Calculated properties

With PBEsol, we obtain for a (10-12)-oriented surface of Bi<sub>18</sub>CIn<sub>5</sub>Zr<sub>30</sub> (P-31m, #162) a work function φ of 3.9 eV.
Calculations on KBiO3 (Pn-3) with the study of doping limits (r2SCAN, against HSE06's band edges) yield an n-type dopability limit below the conduction-band minimum (CBM) of -1.36 eV and an E<sub>F</sub> − E<sub>V</sub> at the p-type doping limit of 1.89 eV.
Calculations on Ba<sub>2</sub>NNb<sub>2</sub>O<sub>5</sub> (Cmcm, #63) with r2SCAN yield a bulk modulus B<sub>0</sub> of 140 GPa.
Calculations on Cd2Rh2O7 (Fd-3m) with r2SCAN yield a G of 83 GPa and a Young's modulus E of 215 GPa.
With r2SCAN, we obtain for B<sub>9</sub>Mo<sub>2</sub>P<sub>13</sub> (R3m, #160) a calculated density of 3.74 g/cm³ and a cohesive energy of 5.09 eV/atom.
Calculations on α-AlC<sub>2</sub>Ti<sub>3</sub> with r2SCAN yield a mean atomic volume of 13 Å³ per atom.
In experiments on Cu2O5Y2 (Pna21), the volume is 13.05 Å³/atom (diffraction). Calculations on Cu<sub>2</sub>O<sub>5</sub>Y<sub>2</sub> (Pna2<sub>1</sub>, #33) with HSE06 yield a mean atomic volume of 13 Å³ per atom.
Calculations on Al<sub>4</sub>CoLa<sub>4</sub>Ni<sub>3</sub> (Pmc2<sub>1</sub>, #26) with r2SCAN+rVV10 yield a mean atomic volume of 20 Å³ per atom.
With HSE06, we obtain for Al<sub>2</sub>GaTe<sub>3</sub> (C2/m, #12) a computed band gap E<sub>g</sub> of 2.0 eV.
Calculations on a (10-11)-oriented surface of F<sub>6</sub>TiTl<sub>2</sub> (P-3m1, #164) with r2SCAN+U+rVV10 yield a surface energy γ of 0.3 J m⁻².
Calculations on GdLa<sub>3</sub>Ni<sub>4</sub> (P3m1, #156) with r2SCAN yield a maximum local moment m<sub>max</sub> of 7.21 Bohr magnetons, a net magnetization of 0.00 T and a magnitude of the spin polarisation P at the Fermi energy of 0.00 %.
With r2SCAN, we obtain for a (210)-oriented surface of B<sub>2</sub>FeIr<sub>5</sub>Lu<sub>2</sub> (P4/mbm, #127) a surface energy γ of 2.5 J m⁻².